DFT results

Formula, Space group, Case, measured, Theory, Remark, Highest-frequency Γ mode without LO–TO splitting [cm⁻¹]
tetragonal caesium superoxide, -, "+2.4% biaxial strain parallel to (001), zero out-of-plane strain", "unstrained CsO2 (I4/mmm): highest zone-centre phonon 1136 cm⁻¹ (single crystal, Raman)", optB88-vdW, without LO-TO splitting, 1111
Si2HCl5, No. 14, pressurized to 1.5 GPa, -, PET-MAD-S 1.6+D3(BJ) (machine-learned potential), without LO-TO splitting, 2327
CaLi4P2, R-3m, -, -, PET-MAD-S 1.6 (machine-learned potential), without LO-TO splitting, 466
MgTaPt6, No. 123, -, -, GGA-PBEsol, without LO-TO splitting, 285
CaF2-type nickel disilicide, -, "(001) biaxial strain, ε = +1.5%", -, WC, without LO-TO splitting, 357
cubic barium metatitanate, -, sheared by +4.5% between the [001] and [110] axes, "unstrained BaTiO3 (tetragonal perovskite, P4mm): highest zone-centre phonon 520 cm⁻¹ (powder, 300 K, Raman spectroscopy)", GGA-PBEsol, without LO-TO splitting, 486
ZrHf2SiC4, No. 160, -, -, PET-OMat-S (machine-learned potential), without LO-TO splitting, 677
Sc2InSe4Cl, No. 12, -, -, GGA-PBEsol, without LO-TO splitting, 233